DFT results

## Fe7Co5Ni2 in P2/m
MACE-MPA-0 (machine-learned potential) results
incompressibility: 194 GPa

## PtNiCuAl in P4mm
WC results
electronic density of states near the Fermi level (within about 0.2 eV): 0.492 states/eV per atom
average v<sub>F</sub>: 4.484 10⁵ m/s

## Al<sub>5</sub>Sb<sub>4</sub>As in I-4
PET-MAD-S 1.6+D3(BJ) (machine-learned potential) results
remark: without LO-TO splitting
top zone-centre optical mode: 333 cm⁻¹

## EuTa<sub>2</sub>O<sub>6</sub> in P4/mmm, (001)-plane biaxial strain: -0.8%
DFT (PBE) results
ε<sub>zz</sub> (z normal to the (001) plane): 0.469 %

## alpha-Sr2VO4 in I4/mmm
SevenNet-0 (machine-learned potential) results
atomic volume: 13.7 A^3/atom
experimental value: volume = 13.22 Å³/atom (diffraction)

## InSb in P4/mmm
DFT (PBEsol) results
remark: doubtful
electronic density of states near the Fermi level (within about 0.2 eV): 0.521 states/eV per atom
average v<sub>F</sub>: 10.85 10⁵ m/s

## Co<sub>2</sub>OF<sub>2</sub> in I4/mmm
r2SCAN meta-GGA results
calculated lowest unoccupied minus highest occupied band energy on the Brillouin-zone sampling grid (can exceed the band gap, 0 if smaller than 0.1 eV): 1.65 eV

## Y<sub>2</sub>ScAlO<sub>6</sub> in P-6m2, (0001)-plane biaxial strain: -0.5%
r2SCAN meta-GGA results
strain energy: 0.534 meV atom⁻¹
average in-plane stress (σ<sub>xx</sub> + σ<sub>yy</sub>)/2 (tensile > 0): -1.366 GPa

## Si<sub>2</sub>GeSn in Pmm2, shear strain of +4.5% between the [100] and [001] directions
GFN1-xTB (tight binding) results
min. optical phonon freq. at Γ (imag. as negative): 57.97 cm⁻¹

## PbSe, free-standing 2D crystal
DFT (PBE) results
remark: without LO-TO splitting
top zone-centre optical mode: 168 cm⁻¹

## Ga<sub>2</sub>AlAs<sub>2</sub>Sb in I-4m2
PET-MAD-S 1.6 (machine-learned potential) results
atomic volume: 24.8 A^3/atom

## SnGeS<sub>3</sub>Se in P1
DFT-LDA results
remark: without LO-TO splitting
top zone-centre optical mode: 381 cm⁻¹